First-principles data

C3N2Ti6 [C2/m] was studied in DFT (r2SCAN), where its volume equals 11 Å³/atom.
Ca3Ge2La [Pmc2_1] was studied in PET-MAD-S 1.6 (machine-learned potential), where its volume equals 28 Å³/atom.
Ge3Se3SnTe [Cm] was studied in DFT (r2SCAN), where its volume equals 26 Å³/atom.
SrAu2Al [Cmcm] was studied in PET-OMat-S (machine-learned potential), where its volume equals 24 Å³/atom.
GaSeF [Pnnm] was studied in r²SCAN+D3(BJ), where its volume equals 19 Å³/atom.
Within DFT (PBEsol), Hf3TiIn [Cmcm] is found to have a volume of 20 Å³/atom.
Within r²SCAN+D3(BJ)-ATM, Cu5In [P-62m] is found to have a volume of 13 Å³/atom.
Ag3CaSr [Cmcm] was studied in DFT (PBEsol), where its volume equals 26 Å³/atom.
Within DFT (r2SCAN), Rb2TiBr4I2 [C2/m] is found to have a volume of 36 Å³/atom.
CdS2Zn [Cm] was studied in DFT (PBEsol), where its volume equals 22 Å³/atom.
Within SevenNet-0 (machine-learned potential), Cr3Si-type AsV3 is found to have a volume of 13 Å³/atom.
Within rev-vdW-DF2, BaSTe [P2_1/m] is found to have a volume of 33 Å³/atom.
Within HSEsol, UWN4 [P4/mmm] is found to have a volume of 11 Å³/atom.
AsSbSiZn [I2_12_12_1] was studied in r²SCAN+SOC, where its volume equals 24 Å³/atom.
Within DFT (PBEsol), Hf2N3V [P-3m1] (remark: doubtful) is found to have a volume of 10 Å³/atom.
Within MACE-MPA-0 (machine-learned potential), CoNi5 [P2/m] is found to have a volume of 11 Å³/atom.
Within SevenNet-l3i5+D3(BJ) (machine-learned potential), Ba2In2O5 [C2/m] is found to have a volume of 18 Å³/atom. As measured, Ba2In2O5 (Ima2) has a volume of 16.97 Å³/atom (diffraction).
Within PET-MAD-S 1.6+D3(BJ) (machine-learned potential), HfTiS4 [C2/m] is found to have a volume of 21 Å³/atom.
Within SevenNet-0+D3(BJ) (machine-learned potential), F7In3Se [P3m1] is found to have a volume of 21 Å³/atom.
Within DFT (PBEsol), Cs5CuAs2 [R-3m] is found to have a volume of 37 Å³/atom.
PdPtCuAl [Fmmm] was studied in mBEEF, where its volume equals 13 Å³/atom.
Al3Cu4 [R3] was studied in PET-MAD-S 1.6 (machine-learned potential), where its volume equals 13 Å³/atom.
Within LAK, Cs2MgCrH6 [P-3m1] is found to have a volume of 18 Å³/atom.
Within PBE0, silver indium sulfide [C2/m] is found to have a volume of 24 Å³/atom. When AgInS2 (R-3m) is measured, the volume is 19.76 Å³/atom (diffraction).
BLaS3 [P2_1/m] was studied in DFT (PBEsol), where its volume equals 21 Å³/atom.
Within DFT (r2SCAN), As6BrCa4ClO24Pb6 [P-3] is found to have a volume of 15 Å³/atom.
Within MACE-MPA-0 (machine-learned potential), Ge2K2O7Pb2 [P-3] is found to have a volume of 19 Å³/atom.
B4Ta3 [Immm] was studied in hybrid DFT (HSE06), where its volume equals 10 Å³/atom. Experiment gives it a volume of 10.30 Å³/atom (diffraction).
Within HSE06+D3, Cd4I5Br3 [Pm] is found to have a volume of 35 Å³/atom.
scheelite-type calcium tungstate was studied in M06-SX, where its volume equals 13 Å³/atom. Measurements on CaWO4 (I41/a) find a volume of 13.03 Å³/atom (diffraction).
As2O6Ra [P-31m] was studied in hybrid DFT (HSE06), where its volume equals 14 Å³/atom.
Within DFT (r2SCAN), Zr2RuZn [P4/mmm] is found to have a volume of 18 Å³/atom.